First-principles data

Crystal  Symmetry  System  Theory  Remark  Result  experiment
Sn2CuPt  P-3m1  (10-10) surface plane, 3.5 Å thick layer  LDA  -  average DOS within approximately ±0.2 eV of the Fermi level 0.437 states/eV per atom  -
TaSiC2  P63mc  (10-10) surface, 13.9 Å film  PBEsol  -  vacuum work function 4.80 eV  -
diiron boride  I4/mcm  (101) surface plane, 6.3 Å thick layer  MACE-MPA-0 (machine-learned potential)  -  surface energy γ 2.75 J/m²  -
ordered MoAs0.5P0.5  Pmc2_1  (010) surface plane, 12.8 Å thick layer  PBE  -  nearest-neighbor distance averaged over all atoms 2.439 angstrom; distance between the top and bottom atomic planes of the slab 11.42 angstrom; shortest interatomic distance d_min 2.335 angstrom  -
SnGeCSi5  P1  neutral Ge-on-C antisite, 32-atom cell, from the pure elements  PBEsol  -  defect formation energy -1.32 eV  -
willemite-II silicon nitride  -  aluminum on the silicon site (Al_Si), x_Al = 8.33%  PBEsol  -  length of lattice vector a 6.487 angstrom; average nearest-neighbor distance at the 4-coordinate dopant site 1.859 angstrom; volume change per atom 1.515 %  -
NbTa2N3  P-6  neutral antisite tantalum on the niobium sublattice (Ta_Nb), simulation box of 36 atoms  PBE  -  average DOS within approximately ±0.4 eV of the Fermi level 0.110 states/eV per atom  -
CoPdAs  Pnma  (001) surface, 10.4 Å film  PBEsol  doubtful  average DOS within approximately ±0.2 eV of the Fermi level 0.616 states/eV per atom  -
tantalum pentoxide  Cmmm  (010) surface plane, 13.0 Å thick layer  PBE  doubtful: it includes the strain energy of another functional's geometry  surface energy γ 0.62 J/m²  -
SnSi2  I4/mmm  -  PET-OMat-S (machine-learned potential)  -  formation enthalpy 0.39 eV/atom  -
VHfSe4  C2/m  -  HSE06  -  calculated band gap 0.00 eV  -
InGaAs2  P3m1  (11-20) surface, 8.3 Å film  PET-OMAD-S (machine-learned potential)  -  surface energy γ 0.47 J/m²  -
NaSb  P2_1/c  (001) surface plane, 5.5 Å thick layer  PBEsol  -  nearest-neighbor distance averaged over all atoms 3.014 angstrom; distance between the top and bottom atomic planes of the slab 3.959 angstrom; shortest interatomic distance d_min 2.870 angstrom  -
hexagonal close-packed osmium  -  neutral single vacancy (V_Os), 36-atom supercell, referenced to the pure elements  PBEsol  doubtful  defect formation energy 3.40 eV  -
Ge3Si2C  Cm  neutral vacancy on the silicon sublattice (V_Si) (next to 2 C), simulation box of 36 atoms  GFN1-xTB (tight binding)  -  average DOS within approximately ±0.4 eV of the Fermi level 0.235 states/eV per atom  -
fcc aluminum  -  (110) surface plane, 9.9 Å thick layer  r²SCAN  -  vacuum work function 4.01 eV  work function = 4.28 eV (fcc, (110) face)
CuCo2Ta  P3m1  (11-20) surface plane, 4.0 Å thick layer  PBE  -  vacuum work function 3.57 eV  -
ZnCd2Mg3Se6  Cm  phosphorus on the selenium site (P_Se) (site 5 of 6), x_P = 16.7%  HSE03  -  calculated largest Eg near the Fermi energy 1.944 eV; calculated ε(lowest unoccupied) − ε(highest occupied) 0.000 eV  -
Ru2PSb  Pmn21  (010) surface, 12.9 Å film  PBE  -  calculated band gap 0.00 eV  -
MoWSeTe3  P3m1  bismuth on the tellurium site (Bi_Te) (site 1 of 3), 1 of 12 replaced  rev-vdW-DF2  -  length of lattice vector a 3.471 angstrom; lattice constant c 13.86 angstrom; average nearest-neighbor distance at the 3-coordinate dopant site 2.877 angstrom; volume change per atom 0.026 %  -
SnPb2S2Te  P3m1  neutral sulfur interstitial (S_i), 24-atom supercell, referenced to the pure elements  PBE  -  defect formation energy 1.37 eV  -
Cd2ZnSe2Te  P3m1  bismuth on the selenium site (Bi_Se) (next to 4 Cd), x_Bi = 12.5%  RPBE  doubtful: the moment doesn't fit the electron count, so bands are partly filled on this k-mesh  cell spin magnetic moment 0.767 μB; maximum site-projected spin moment 0.167 μB  -
Ga4Sb3As  P-43m  -  MACE-MPA-0 (machine-learned potential)  -  volume 28.3 A^3/atom  -
ordered ZnTe0.75S0.25  P-43m  -  r²SCAN  -  frequency of the highest optical mode at Γ in the computed cell 255.2 1/cm; enthalpy of mixing ΔH_mix from the F-43m end members ZnTe and ZnS 46.47 meV/atom  -
trigonal tellurium  -  (10-11) surface plane, 9.5 Å thick layer  HSE06  -  E_vac − E_CBM 4.43 eV  Te (P3121): electron affinity = 4.44 eV (298 K)
δ-TiH2  Fm-3m  (110) surface, 13.9 Å film  LDA  doubtful: it includes the strain energy of another functional's geometry  surface energy γ 1.98 J/m²  -
ordered ZnS0.5Se0.5  P6_3mc  (10-10) surface plane, 3.4 Å thick layer  HSE06@PBE  -  E_vac − E_CBM 3.20 eV  -
Mo3WTaP5  P3m1  carbon on the phosphorus site (C_P) (site 4 of 5), 1 of 20 replaced  LDA  -  length of lattice vector a 3.193 angstrom; lattice constant c 15.85 angstrom; average nearest-neighbor distance at the 6-coordinate dopant site 2.331 angstrom; volume change per atom -1.333 %  -
6R-calcium digermanide  -  (11-20) surface plane, 8.0 Å thick layer  HSE06  -  calculated band gap 0.00 eV  -
ordered Sc0.5Al0.5N  -  thin film exposing the (11-20) face, roughly 8 Å in thickness, a {110} face of the cubic parent, outermost aluminum substituted with indium  PBE  -  ionization potential (IP) 3.62 eV  -
Al3In3Se4S2  -  sheet  r²SCAN  doubtful  ionization potential (IP) 6.39 eV  -
B2 MgAu  Pm-3m  (110) surface plane, 13.8 Å thick layer  PBEsol  -  surface energy γ 0.97 J/m²  -